Simulation summary

Q: What does PET-MAD-S 1.6 (machine-learned potential) give for Ge$_{4}$Si$_{7}$C in P3m1 (-1.5% biaxial strain in the (0001) plane)?
A: The V/N is 18.8 Å³/atom.

Q: What does LDA give for ZrIr2Co in P4/mmm (-1.2% biaxial strain in the (100) plane)?
A: The V/N is 13.9 Å³/atom.

Q: What does r²SCAN give for TaAs$_{2}$SbO$_{10}$ in Fmm2 (at 8 GPa)?
A: The V/N is 10.8 Å³/atom.

Q: What does PBEsol give for Al$_{5}$NPAs$_{3}$ in Imm2?
A: The V/N is 19.2 Å³/atom.

Task: estimate the HISS+SOC result for RhPt$_{2}$Cu$_{4}$Ni in I4/mmm (-1.5% biaxial strain in the (001) plane) (remark: doubtful: the cells may be in different spin or electronic states, so their differences needn't come from the stated change).
Answer: V/N 12.9 Å³/atom

Q: What does HSE06 give for AgBGeO$_{4}$ in I$\bar{4}$?
A: The V/N is 12.0 Å³/atom.

Task: estimate the r²SCAN result for Ni$_{2}$In$_{3}$ in P$\bar{3}$m1 (+2.4% uniaxial strain along [0001]).
Answer: V/N 17.9 Å³/atom
When unstrained Ni2In3 (P-3m1) is measured, the volume is 17.65 Å³/atom (diffraction).

Task: estimate the r²SCAN result for Ga$_{5}$N$_{3}$As$_{2}$ in C2.
Answer: V/N 15.2 Å³/atom

Q: What does PBEsol give for TiMo$_{2}$Si$_{3}$Ge$_{3}$ in C2 (-1.2% uniaxial strain along [010])?
A: The V/N is 14.1 Å³/atom.

Task: estimate the SevenNet-0 (machine-learned potential) result for CaCoPd$_{2}$Ga$_{4}$ in R$\bar{3}$m.
Answer: V/N 17.1 Å³/atom

Task: estimate the LDA result for Ba2PtCu in R3m (-2.25% biaxial strain in the (0001) plane).
Answer: V/N 32.3 Å³/atom

Task: estimate the EAM (force field) result for theta-Al$_{2}$Cu in I4/mcm.
Answer: V/N 14.7 Å³/atom
When it is measured, the volume is 14.96 Å³/atom (diffraction).

Q: What does WC give for Li$_{3}$SbO$_{4}$ (lithium orthoantimonate) in I4/mmm?
A: The V/N is 9.5 Å³/atom.
In experiments on Li3SbO4 (P2/c), the volume is 9.49 Å³/atom (293 K, diffraction).

Q: What does r2SCAN+D3(BJ) give for C15H26O3S in P1 (at 0.5 GPa) (remark: doubtful: the cell isn't fully relaxed)?
A: The V/N is 7.8 Å³/atom.
In experiments on C15H26O3S (P1) at ambient pressure, the volume is 8.56 Å³/atom (293 K, diffraction).

Q: What does PBEsol give for SrRuO3 in I4/mcm?
A: The V/N is 11.9 Å³/atom.
Experimentally, SrRuO3 (Pnma) has a volume of 12.08 Å³/atom (diffraction).

Task: estimate the r²SCAN result for In$_{3}$Ga$_{2}$P$_{5}$ in I$\bar{4}$m2.
Answer: V/N 23.4 Å³/atom

Q: What does HSE06 give for Hg2Cd3Te5 in R3m?
A: The V/N is 35.3 Å³/atom.

Task: estimate the vdW-DF result for BaSr$_{3}$O$_{8}$ in Fmmm (-2% uniaxial strain along [001]).
Answer: V/N 16.7 Å³/atom

Q: What does PET-MAD-S 1.6 (machine-learned potential) give for ZrTe (zirconium monotelluride) in P$\bar{6}$m2 (-1.5% uniaxial strain along [1-100])?
A: The V/N is 24.2 Å³/atom.
In experiments on unstrained ZrTe (P-6m2), the volume is 23.68 Å³/atom (diffraction).

Task: estimate the r2SCAN+rVV10 result for CrSCl (chromium sulfide chloride) in P3m1.
Answer: V/N 19.7 Å³/atom

Q: What does r²SCAN give for AgCuAl$_{3}$ in Imm2?
A: The V/N is 15.1 Å³/atom.

Task: estimate the r²SCAN result for B2 VRu.
Answer: V/N 13.4 Å³/atom
As measured, it has a volume of 13.37 Å³/atom (diffraction).

Q: What does OFR2 give for LaSr3Pd in I4mm?
A: The V/N is 42.9 Å³/atom.

Q: What does rVV10 give for cytosine monohydrate (C$_{4}$H$_{7}$N$_{3}$O$_{2}$)?
A: The V/N is 8.8 Å³/atom.
Experiment gives it a volume of 8.75 Å³/atom (100 K, diffraction).

Task: estimate the MACE-MPA-0 (machine-learned potential) result for CoAg in R-3m (at 4 GPa).
Answer: V/N 14.2 Å³/atom

Task: estimate the r²SCAN result for Mo$_{3}$Cr$_{2}$ in P4/mmm (+1.2% uniaxial strain along [001]).
Answer: V/N 14.1 Å³/atom

Task: estimate the r²SCAN result for Ta$_{5}$Ru in Cmmm.
Answer: V/N 17.1 Å³/atom

Q: What does PET-OMat-S (machine-learned potential) give for NbW$_{5}$Mo$_{2}$ in I4/mmm?
A: The V/N is 16.3 Å³/atom.

Q: What does rev-vdW-DF2 give for TiSn$_{4}$S$_{10}$ in P$\bar{3}$m1?
A: The V/N is 22.2 Å³/atom.

Q: What does PBEsol give for Co$_{4}$Pd$_{4}$Pt$_{5}$ in I4/m?
A: The V/N is 13.6 Å³/atom.

Q: What does r²SCAN give for Ba$_{2}$CaTaSe$_{6}$ in C2/m?
A: The V/N is 29.2 Å³/atom.

Q: What does r²SCAN give for Ta$_{4}$VMn$_{5}$ in P4/mmm?
A: The V/N is 13.6 Å³/atom.